Calculations on GeBiSe3 in P-31m with r2SCAN+D3(BJ) yield an atomic volume of 28.0 Å³/atom. With r²SCAN, we obtain for palmierite-type Ba3Nb2O8 in R-3m (remark: without LO-TO splitting) a highest-frequency Γ mode without LO–TO splitting of 856 cm⁻¹. With MS1, we obtain for SnTe in Pnma (at 3 GPa) an electronic DOS in a window of about ±0.2 eV centered on the Fermi energy of 0.059 states/eV per atom. With HSE06, we obtain for LaZrCo2Si2 in P-3m1 a calculated bandgap energy of 0.00 eV. Calculations on CaPS3 in R-3 with SG4 (remark: doubtful: it includes the strain energy of another functional's geometry) yield an E_form of -0.99 eV atom⁻¹. Calculations on TiIn3 in I4/mmm with LDA yield an electronic DOS in a window of about ±0.2 eV centered on the Fermi energy of 0.538 states/eV per atom and an average vF of 4.243 10⁵ m/s. Calculations on SrTa2O6 in P4/mmm with r²SCAN (remark: without LO-TO splitting) yield a highest-frequency Γ mode without LO–TO splitting of 911 cm⁻¹. Calculations on YRu2Si2 in Fmmm with HSE06 yield an electronic DOS in a window of about ±0.4 eV centered on the Fermi energy of 0.345 states/eV per atom. With PBEsol, we obtain for Ta2SiGe3 in C2 (remark: without LO-TO splitting) a highest-frequency Γ mode without LO–TO splitting of 345 cm⁻¹. With HSE06, we obtain for Ga3GeCN3 in Pm a calculated minimum direct band gap of 3.239 eV. With PBEsol, we obtain for W2RhCuAl8 in P312 a c33 of 267.9 GPa, a c44 of 87.23 GPa, a polycrystalline Poisson's ratio ν (Hill average) of 0.324, a polycrystalline P-wave velocity of 5.670 km/s, a speed of sound (shear waves, polycrystal) of 2.893 km/s and an elastic Debye temperature θD of 394.6 K. With mBEEF, we obtain for Gd3GaO6 in Cm a maximum atom-resolved spin moment of 6.827 μB. Calculations on CaYAgZn in F-43m with r2SCAN+rVV10 (remark: doubtful) yield an average vF of 5.072 10⁵ m/s. Calculations on In2Ga5P6Sb in R3m with PET-OMAD-S (machine-learned potential) yield a polycrystalline shear modulus in the Voigt-Reuss-Hill approximation of 30.84 GPa, a polycrystalline Young's modulus (Hill) of 80.43 GPa, a c11 of 119.2 GPa, a c12 of 46.20 GPa, a c13 of 36.86 GPa and a c33 of 138.4 GPa. Calculations on La3InCu4O8 in R-3m with PET-OMAD-S (machine-learned potential) yield an atomic volume of 16.7 Å³/atom. With HSE06, we obtain for HfTiN2S in I4mm (+1% biaxial strain in the (001) plane, other dimensions held) (remark: without LO-TO splitting) a highest-frequency Γ mode without LO–TO splitting of 664 cm⁻¹. With HSE03, we obtain for Ca3AlO in Pm-3m an atomic volume of 22.6 Å³/atom. With PBEsol, we obtain for GaAl2N2P in Cm an elastic Debye temperature θD of 640.1 K. Calculations on NiAs-type MgTe (+1.5% biaxial strain in the (0001) plane) with PET-MAD-S 1.6 (machine-learned potential) yield an atomic volume of 26.9 Å³/atom. In the lab, unstrained MgTe (P63mc) shows a volume of 33.00 Å³/atom (diffraction). Calculations on PtPbF6 in R-3 with PBEsol yield a directional harmonic mean hole mass ⟨1/mh*⟩⁻¹ of 2.217 m0, a polycrystalline shear modulus in the Voigt-Reuss-Hill approximation of 9.07 GPa, a polycrystalline Young's modulus (Hill) of 21.60 GPa, a c11 of 19.79 GPa and a c12 of 0.40 GPa. With r²SCAN, we obtain for Lu2AlGaW2O12 in P-3 (remark: doubtful) a directional harmonic mean hole mass ⟨1/mh*⟩⁻¹ of 2.224 m0. With PBEsol, we obtain for Sc2HfRu3Si3 in Amm2 a K0 of 185 GPa. With LDA, we obtain for In2Ga2As3Sb in R3m (remark: doubtful: it includes the strain energy of another functional's geometry) an E_form of -0.18 eV atom⁻¹. With B3LYP, we obtain for Mg2FeH6 in Fm-3m (at 5 GPa) a calculated minimum direct band gap of 4.632 eV. Calculations on Y4Ir2AgAuC2 in I4/mmm with PBEsol+SOC yield an atomic volume of 18.7 Å³/atom. With PBEsol, we obtain for MgLaAuGe2 in I-4m2 a room-temperature resistivity of 64.5 micro-ohm cm. Calculations on InAlSe3 in Cc with r²SCAN yield an average nearest-neighbor distance around Al (CN = 4) of 2.415 angstrom. Calculations on ZnZrO3 in R-3 with PBEsol yield an E_form of -2.57 eV atom⁻¹. With PBEsol, we obtain for Ni3Si in P63/mmc an electronic DOS in a window of about ±0.2 eV centered on the Fermi energy of 0.602 states/eV per atom. With PET-OMAD-S (machine-learned potential), we obtain for PtZn3 in I4/mmm an atomic volume of 13.7 Å³/atom. Calculations on GeS2 in Fdd2 (-0.8% uniaxial strain along [010]) with HSE06 yield a calculated bandgap energy of 3.51 eV. Experiment gives unstrained GeS2 (amorphous, glass) an optical gap of 3.2 eV (approximate). Calculations on KBaHgAs in F-43m with r²SCAN yield a directional harmonic mean hole mass ⟨1/mh*⟩⁻¹ of 0.380 m0.